compound	symmetry	theory	E_f [eV/atom]	measured
Na2CN2	C2/m	r2SCAN+rVV10	-0.6	-
AuAsSe	Pca21, No. 29	r2SCAN+D4	-0.1	-
iridium monoboride	Cmcm, No. 63	r²SCAN	-0.3	-
HfBH	R-3m	GGA-PBEsol	-0.8	-
SrAuSi	P-6m2, No. 187	r²SCAN	-0.7	-
PbPdF4	I4/mcm, No. 140	r2SCAN+rVV10	-2.0	-
LiSc(CN2)2	P2/m, No. 10	r2SCAN+rVV10	-0.9	-
CsSrBrCl2	I4/mcm, No. 140	r2SCAN+rVV10	-2.6	-
Hf3Mo3BeAs2	P-62m, No. 189	GGA-PBEsol	-0.6	-
ZrRuSi	P-62m, No. 189	r2SCAN+rVV10	-1.0	-
CuSi2P3	Imm2, No. 44	r²SCAN	-0.3	-
CsTa3Te3	Immm, No. 71	r2SCAN+rVV10	-0.5	-
La2RuAl	Fm-3m, No. 225	GGA-PBEsol	-0.1	-
Li2GaAlSi2	P-4m2	HSE	-0.2	-
LiZrPt2	Fm-3m, No. 225	r²SCAN	-0.9	-
molybdenum diselenide	P-6m2, No. 187	r2SCAN+D4	-0.7	MoSe2 (P63/mmc): formation enthalpy -234.2 kJ/mol, or -0.8091 eV/atom (powder, 298.15 K, fluorine-combustion calorimetry)
Hf2GeSiTe2	P-4m2, No. 115	r2SCAN+rVV10	-0.8	-
Mg2Sn(CN2)N2	I-4m2, No. 119	HSE	-0.4	-
Li2(NO2)(NO3)	C2, No. 5	r2SCAN+D4	-1.0	-
NaPt2Zn3	P6/mmm	GGA-PBE	-0.4	-
lithium hexafluoroaluminate	R-3m, No. 166	r2SCAN+rVV10	-3.4	Li3AlF6 (C2/c): formation enthalpy -3384 kJ/mol (298 K, NIST-JANAF thermochemical tables)
vanadium pentasulfide	C2/m, No. 12	GGA-PBEsol	-0.7	-
CaCdSb2	P4/nmm, No. 129	r2SCAN+rVV10	-0.6	-
BaNiO2	Cmcm	r2SCAN+U+rVV10	-2.0	-
chlorate of potash phase II	R3m, No. 160	r²SCAN	-0.8	KClO3 (monoclinic, P21/m): formation enthalpy -93.5 kcal/mol (298 K)
TlSeH	P21/m, No. 11	r²SCAN	-0.3	-
Na3Cu4S4	P2/m, No. 10	r2SCAN+rVV10	-0.7	-
Na2BaH3Cl	I4mm	rev-vdW-DF2	-0.8	-
ZnGaAl2Sb4	I-42m	r²SCAN	-0.2	-
Na2TlIrF6	R3, No. 146	r²SCAN	-2.2	-
AgGaI4	I-4, No. 82	r2SCAN+rVV10	-0.5	-
Ge2TeSe	P21/m, No. 11	r2SCAN+rVV10	-0.1	-